Simulation summary

ilmenite-type cadmium metastannate, +2.4% biaxial strain in the (10-10) plane / HSE06 / computed min. direct gap: 2.652 eV; vs lab value: unstrained CdSnO3 (ilmenite, R-3): band gap 3.07 eV
Hg2MnZnS2Se2 (Cm) / TASK (remark: not the ground state) / net spin moment: 0.63 μ_B/atom
Ti2PdAu (Fm-3m) / r²SCAN / ρ: 10.12 g/cm3 / mean nearest-neighbour distance: 2.771 Å / a-axis lattice constant: 6.399 Å / ⟨d_NN⟩ (Ti site, 8-fold coordination): 2.771 Å
FeNi3Al4 (P4/mmm), +2.4% biaxial strain in the (100) plane, other dimensions held / PBEsol / density of states within about 0.2 eV of the Fermi energy: 0.612 states/eV per atom / energy relative to the unstrained structure: 15.72 meV/atom / mean in-plane stress σ_∥ (positive = tensile): 8.453 GPa
TaTiW8 (P-1) / rev-vdW-DF2 (remark: doubtful: it includes the strain energy of another functional's geometry) / formation energy per atom: -0.07 eV atom⁻¹
Zr4CN3 (R-3m) / r²SCAN+SOC / density of states within about 0.2 eV of the Fermi energy: 0.296 states/eV per atom
Mg4AuGa (I422) / PBEsol / computed energy band gap: 0.00 eV
Pd4AuSn (C2/m), +0.75% uniaxial strain along [001] / HSEsol / density of states within about 0.2 eV of the Fermi energy: 0.293 states/eV per atom / energy relative to the unstrained structure: 0.249 meV/atom / applied uniaxial stress (σ > 0 for tension): 0.658 GPa
Zn2OS (Pmmn) / HISS / volume: 13.4 Å^3/atom
LiCuGa2Se4 (I-4) / vdW-DF / volume: 25.0 Å^3/atom
PdAl2Se4 (I-42m) / PET-OMAD-S (machine-learned potential) / G_Hill: 12.58 GPa / Young's modulus E in the Hill approximation: 33.75 GPa / c11: 53.38 GPa / c12: 44.45 GPa / c13: 25.14 GPa / c33: 38.93 GPa
CaSnSSe (Pmm2) / HSE06 / computed min. direct gap: 0.389 eV / hole effective mass (harmonic mean over directions): 0.065 m₀
Y2SiSe (R-3m) / PBEsol / computed energy band gap: 0.00 eV
CoNiAl2 (P4/mmm), on the lattice of CoNiZn2 / HSE06 / computed energy band gap: 0.00 eV
Al2SeSCl2 (Pm) / rVV10 / computed energy band gap: 3.28 eV
Ti8Pd (I4/mmm) / optB88-vdW (remark: doubtful: it includes the strain energy of another functional's geometry) / formation energy per atom: -0.10 eV atom⁻¹
ScGaN2 (C2/m) / DD-r²SCANH / computed energy band gap: 2.31 eV
Ni3Pd (Pm-3m), on the lattice of Ni3Fe / PBEsol+SOC / net spin moment: 0.58 μ_B/atom; vs lab value: unstrained Ni0.75Pd0.25 (alloy, Fm-3m): saturation moment per atom 0.59 μB
In3Ga3P4Sb2 (P3m1) / PBEsol (remark: without LO-TO splitting) / maximum zone-center phonon frequency (no LO-TO splitting): 354 cm-1
Ti2CuAl5 (Cmmm) / rev-vdW-DF2 / formation energy per atom: -0.43 eV atom⁻¹
MgAl2O4 spinel (Fd-3m), -1% uniaxial strain along [110] / HISS / computed energy band gap: 8.38 eV
ZrNb3C4 (I4/mmm) / PBEsol (remark: without LO-TO splitting) / maximum zone-center phonon frequency (no LO-TO splitting): 637 cm-1
Zr2N (P42/mnm) / OFR2 / density of states within about 0.2 eV of the Fermi energy: 0.472 states/eV per atom
L10 CoPd / PET-OMat-S (machine-learned potential) / frequency of the lowest Γ-point optical mode (negative values denote imaginary frequencies): 157.5 cm-1